| compound | space group | case | experiment | functional | remark | result |
|---|---|---|---|---|---|---|
| SrCdO2 | P3121 | - | - | PBEsol0+SOC | - | computed Eg^dir 3.556 eV |
| Ti2Pt2PbSi | P-4m2 | - | - | HSE12s | - | cell volume per atom 18.4 Å³/atom |
| CsRbK4Te2H2 | I4/mmm | -1.5% uniaxial strain along [110] | - | LDA | - | computed energy gap 2.12 eV |
| Ca2AuPd | P4/mmm | - | - | LDA | - | cell volume per atom 20.8 Å³/atom |
| ScRuGa | Cmcm | - | - | r²SCAN | doubtful | λe-ph 0.426; mean free path le of conduction electrons at 300 K 14.71 nm |
| Ga2Se2S | Cm | - | - | optB88-vdW | doubtful: it includes the strain energy of another functional's geometry | formation energy referenced to the Cm phases of Ga2S3 and Ga2Se3 6.199 meV atom⁻¹ |
| Ga7AlP8 | R3m | - | - | PBEsol | - | cell volume per atom 20.2 Å³/atom |
| Y2Pt2Sn | Immm | - | - | AM05 | - | formation enthalpy -1.07 eV atom⁻¹ |
| Rb2TiF4Cl2 | C2/m | - | - | HSE06 | - | Debye temperature (elastic) 180.9 K |
| Mn4InAl | Cmmm | - | - | r2SCAN+rVV10 | - | cell volume per atom 12.5 Å³/atom |
| In2GaAlO6 | P-6m2 | at 20 GPa | - | PBEsol | - | cell volume per atom 10.3 Å³/atom |
| K3Cl2Br | P-3m1 | - | - | HSE06 | - | computed Eg^dir 5.739 eV |
| LiYRhSb | F-43m | - | - | PBEsol | doubtful | mean electronic dielectric constant ε∞ 18.63; direction-averaged n(0) 4.316 |
| BAl4As4Sb | Imm2 | - | - | PET-OMAD-S (machine-learned potential) | - | cell volume per atom 22.0 Å³/atom |
| Sr5CaO6 | C2/m | - | - | MACE-MPA-0 (machine-learned potential) | - | bulk elastic modulus 88 GPa |
| GaSbO3 | R3m | - | - | MACE-MPA-0 (machine-learned potential) | - | formation enthalpy -1.64 eV atom⁻¹ |
| BaCu3O4 | Cmmm | +4.5% uniaxial strain along [001], other dimensions held | - | r²SCAN | doubtful: two programs disagree under PBEsol | min. Cu–1NN distance 1.921 Å |
| W3MoSi2C6 | P3m1 | - | - | LDA | - | DOS near EF (about ±0.4 eV) 0.477 states/eV per atom |
| TaW2Ti | Imm2 | - | - | EAM (force field) | - | cell volume per atom 16.8 Å³/atom |
| HfV3C4 | Pm-3m | - | - | PBEsol | - | formation enthalpy -0.50 eV atom⁻¹ |
| Pd5PtAg2 | Immm | - | - | r2SCAN+D3(BJ)-ATM | - | cell volume per atom 15.3 Å³/atom |
| tungstenite (tungsten disulfide) | P6_3/mmc | - | volume = 17.68 Å³/atom (diffraction) | PET-OMAD-S+D3(BJ) (machine-learned potential) | - | cell volume per atom 16.5 Å³/atom |
| Ge2C3 | I-4m2 | - | - | LDA | - | computed energy gap 0.92 eV |
| CoCu2In2 | P3m1 | at 16 GPa | - | r²SCAN | doubtful | DOS spin polarization near EF -44.15 % |